Calculated properties

Formula  Space group  Case  experimental value  Theory  Remark  Theoretical lowest direct bandgap [eV]
ordered GaTe0.25Se0.25S0.5  P3m1  -  -  GW (G0W0@PBE)  -  1.249
PtZrS4  -  2D sheet, uniaxial ε = +1.6% along the shortest lattice translation  -  revPBE  -  1.082
ordered Sc0.5In0.25Ga0.25N  Cmmm  -  -  HSE06  -  1.552
2H-silicon carbide  -  -  SiC (cubic, F-43m): smallest direct gap 6.0 eV (300 K)  GFN1-xTB (tight binding)  -  4.221
pyrophanite (manganese titanate)  R-3  -  -  PBEsol  -  1.372
cubic perovskite RbZnF3  Pm-3m  -  -  GW (G0W0@PBE)  -  7.910
Ga4TeSe2S  R3m  -  -  r²SCAN  -  0.954
SnHfS3Se  P3m1  -1.2% [1-100] uniaxial strain  -  optB88-vdW  -  1.367
ordered Ga0.25Al0.75N  P-43m  at 8 GPa  Ga0.25Al0.75N (alloy, wurtzite, P63mc): band gap 5.25 eV (film, 300 K, deep-UV photoluminescence)  GW (G0W0@PBE)  -  4.829
ScInN2  P3m1  -  -  HSEsol  -  2.295
vacancy-ordered double perovskite HfRb2I6  -  -  -  PBE0@PBE  -  3.986
BiSbSe2Te  R3m  ε_biax = +1.5% in the (0001) plane  unstrained BiSbSe2Te (tetradymite solid solution, R-3m): band gap 0.3 eV (77 K, scanning tunneling spectroscopy)  LDA  -  0.178
zinc-blende ZnS  F-43m  +0.75% [001]/[110] shear strain  unstrained ZnS (β, F-43m): band gap 3.6 eV (0 K)  r²SCAN  -  2.708
PtSn2ZrSe8  -  2D sheet  -  PBE0@PBE  -  1.581
WSSe  -  sheet, +1% uniaxial strain in its plane, at right angles to a shortest lattice vector  -  PBE0@PBE  -  2.856
silver cobalt oxide  R-3m  using the NaCoO2 cell parameters  -  PBEsol  -  0.282
silver carbonate  P63/mmc  -  -  HSE06@PBE  -  2.428
GaAlO3  R3c  under biaxial strain of +3.6% in the (0001) plane, other dimensions fixed  GaAlO3 (alloy, R-3c): band gap 6.45 eV (film, XPS energy-loss onset)  r²SCAN  -  4.007
silica  P6222  ε_biax = +2% in the (11-20) plane  unstrained SiO2 (P42/mnm): optical gap 8.75 eV (single crystal, 290 K, optical absorption threshold)  TPSS  -  6.139
BiPb2ScO6  Fm-3m  -  -  HSEsol  -  3.503
Al2InSb3  P3m1  +1.5% [1-100] uniaxial strain  -  PBE  -  0.351
AlIn2N3  Cm  -  -  revPBE  -  0.728
GeSi5C6  P3m1  -  -  HSE06  -  4.124
ordered InTe0.375Se0.375S0.25  P3m1  +4.5% [1-100]/[0001] shear strain  -  PBE+D3(BJ)  doubtful: the gap is so narrow that the bands may be crossed or inverted  0.064
Al2LuScO6  P-3m1  using the YLuAl2O6 cell parameters  -  LDA  -  4.005
CuAu-ordered InGaP2  P-4m2  -  Ga0.5In0.5P (alloy, F-43m): band gap 1.98 eV  GW (G0W0@PBE)  -  1.342
ordered SnS0.125Se0.375Te0.5  C2/m  using the Pb8SSe3Te4 cell parameters  -  optB88-vdW  -  0.174
HfSc2SrO6  Imm2  at 16 GPa  -  PBEsol  -  4.027
calcium carbonate  Pnma  +2% [001] uniaxial strain  -  PBE  -  4.666
rutile hafnium oxide  -  -  HfO2 (phase not stated): smallest direct gap 5.9 eV  HSE06@PBE  -  5.847
InBN2  Pmm2  -  -  HSE06@PBE  -  1.954
Hf2MgO5  Cmcm  at 7.5 GPa  -  PBE  -  5.124